Simulation summary

vdW-DF3-opt1 predicts that a MoNi2(001) slab in I4/mmm, #139 (t_film = 21.5 Å) has an electron work function of 4.5 eV. HSE06 gives a neutral Br vacancy in a sheet of AgBrCl (cell size N_atoms = 36) (remark: doubtful: the run may have ended in a false, metastable or unconverged electronic or spin state) an electron work function of 7.0 eV. HISS predicts that an In6Sc5Ti(001) slab in Immm, #71 (t_film = 13.3 Å) has an electron work function of 4.0 eV. PBEsol gives a CrNi5(110) slab in P4/mmm, #123 (t_film = 8.6 Å) (remark: doubtful) an electron work function of 4.9 eV. vdW-DF-C09 gives an Ir2RuW3(101) slab in P4/mmm, #123 (t_film = 10.7 Å) an electron work function of 4.3 eV. OFR2 gives an AgGa2Pd2Sc(11-20) slab in P-3m1, #164 (t_film = 8.8 Å) an electron work function of 4.3 eV. HSE06 predicts that a CoGa2Ir(110) slab in P4/mmm, #123 (t_film = 4.2 Å) has an electron work function of 4.8 eV. revTPSS predicts that a GaPt2SbZr2(110) slab in I-42d, #122 (t_film = 8.8 Å) has an electron work function of 3.9 eV. optB88-vdW predicts that a (11-20) slab of CuSr (thickness ~8 Å, Au replacing the outermost Cu atoms) has an electron work function of 3.2 eV. SOGGA gives the (110) surface of MnP-type IrSi in Pnma (7.0 Å film) an electron work function of 4.9 eV. Experiment gives IrSi (Pnma) a work function of 5.08 eV (photoemission in UHV). r2SCAN gives the (110) surface of Ir2PtNiAl4 in P4mm (8.3 Å film) an electron work function of 5.0 eV. rev-vdW-DF2 predicts that a MoNb5Ti2(100) slab in I4/mmm, #139 (t_film = 4.6 Å) has an electron work function of 4.7 eV. r2SCAN predicts that a (101) film of NbIr (about 9 Å thick, with Ta for the outermost Nb) has an electron work function of 4.8 eV. HSE06 predicts that the (100) surface of Ir2CoNi in I-4m2 (5.4 Å film) (remark: doubtful) has an electron work function of 5.0 eV. rVV10 gives a 2D sheet of Hf3S8Te2Zr2 in Cm, #8 (number of layers: 1) an electron work function of 5.2 eV. vdW-DF predicts that the (10-11) surface of SrOs2O6 in P-31m (10.2 Å film) has an electron work function of 4.3 eV. r2SCAN predicts that a Co6Fe5Si(001) slab in Immm, #71 (t_film = 11.8 Å) has an electron work function of 5.0 eV. r2SCAN gives a Bi5La6Sb(010) slab in C2/m, #12 (t_film = 13.9 Å) an electron work function of 3.5 eV. PBEsol predicts that a (001) slab of Ge2LaPd (thickness ~9 Å, Y replacing the outermost La atoms) has an electron work function of 4.2 eV. HSE12s gives a NbV2(10-10) slab in P6_3/mmc, #194 (t_film = 13.1 Å) an electron work function of 3.9 eV. r2SCAN predicts that a Zn substitutional on Ga (next to 1 Ga and 3 Te) in a sheet of Ga2STe (substituted fraction x = 1/18) (remark: doubtful) has an electron work function of 5.1 eV. r2SCAN gives a (010) slab of Ag2Se3Sn (slab thickness ca. 13 Å, Miller indices {110} in the underlying cubic lattice, S substitution at the outermost Se positions) an electron work function of 5.2 eV. HISS predicts that a CSb2Ti6(101) slab in Fm-3m, #225 (t_film = 9.6 Å) has an electron work function of 4.1 eV. optB88-vdW predicts that a (110) slab of AlPt (thickness ~9 Å, In replacing the outermost Al atoms) has an electron work function of 4.2 eV.